Simulation summary

| formula | symmetry | case | experiment | theory | remark | theoretical smallest direct gap [eV] |
|---|---|---|---|---|---|---|
| tetragonal In2GaPAs2 | No. 119 | - | - | PBE+D3(BJ) | doubtful: the gap is so narrow that the bands may be crossed or inverted | 0.063 |
| HfZr2S6 | - | ultrathin sheet, uniaxial ΔL/L_0 = +3% along the in-plane direction orthogonal to a shortest lattice vector | - | DFT (PBE) | - | 1.103 |
| hexagonal germanium diselenide (GeSe2) | No. 180 | - | GeSe2 (P21/c): band gap = 2.5 eV (crystalline) | HSE03 | - | 0.699 |
| KLiSnN2 | P-4m2 | -0.5% biaxial strain in the (100) plane | - | HSE06@PBE | - | 1.724 |
| zinc blende indium(III) arsenide | No. 216 | shear strain of +5.4% between the [001] and [110] directions | unstrained InAs (cubic, F-43m): band gap = 0.35 eV (293 K) | hybrid DFT (HSE06) | doubtful: the gap is so narrow that the bands may be crossed or inverted | 0.071 |
| SnGeSe2 | - | ultrathin sheet | - | DFT (PBE) | - | 1.184 |
| trigonal Sc2Ge2Te5 | No. 164 | - | - | PBEsol0 | - | 1.703 |
| PbO | Pmn21 | on the lattice of SnO | unstrained PbO (P4/nmm): smallest direct gap = 2.84 eV (300 K, optical absorption) | HSE06@PBE | - | 2.543 |
| delafossite CuRhO2 | - | - | - | DFT (r2SCAN) | - | 1.471 |
| GeO2 | P6422 | on the lattice of TiO2 | unstrained GeO2 (rutile, P42/mnm): band gap = 4.68 eV | DFT (PBEsol) | - | 1.495 |
| Li7NbO6 | R3 | - | - | hybrid DFT (HSE06) | - | 5.511 |
| monoclinic MgSnO2 | No. 6 | - | - | hybrid DFT (HSE06) | - | 2.918 |
| orthorhombic titania (TiO2) | No. 60 | at the lattice parameters of SnO2 | unstrained TiO2 (anatase, I41/amd): smallest direct gap = 3.98 eV (experiment quoted from earlier work) | hybrid DFT (HSE06) | - | 3.665 |
| B20 ruthenium monosilicide | - | - | band gap = 0.31 eV (activated resistivity) | DFT (PBE) | - | 0.326 |
| CdHgZn2S4 | Cm | at 6 GPa | - | vdW-DF | - | 1.099 |
| trigonal In3AlGa2P6 | No. 157 | - | - | B3LYP | - | 2.166 |
| orthorhombic CsAuCuCl3 | No. 40 | - | - | hybrid DFT (HSE06) | - | 2.402 |
| monoclinic Sb4S2TeSeI4 | No. 6 | shear strain of +3.6% between the [010] and [100] directions | - | HSE06@PBE | - | 1.663 |
| orthorhombic LiBiZr2Se6 | No. 25 | external pressure of 1 GPa | - | PBE0 | - | 2.385 |
| monoclinic Pb2SiSe4 | No. 14 | under biaxial strain of -1.5% in the (001) plane | - | HSE06@PBE | - | 1.852 |
| zinc blende aluminium phosphide | - | under biaxial strain of +0.5% in the (110) plane | unstrained AlP (zincblende, F-43m): smallest direct gap = 3.62 eV (298 K) | GW (G₀W₀@PBE) | - | 4.011 |
| NaLiTaNbO6 | C2 | +2% biaxial strain in the (100) plane | - | HSE06@PBE | - | 5.913 |
| orthorhombic SiC3 | No. 44 | uniaxial [100] strain of +3% | - | GLLB-SC | - | 1.598 |
| trigonal ScGaN2 | No. 156 | - | - | DFT (PBE) | - | 2.171 |